Benchmark for K3LuSi3O9 (Pmn21)

Volume. Measurements give 16.55 Å³/atom (diffraction). Calculations give 15.87 Å³/atom with r2SCAN meta-GGA.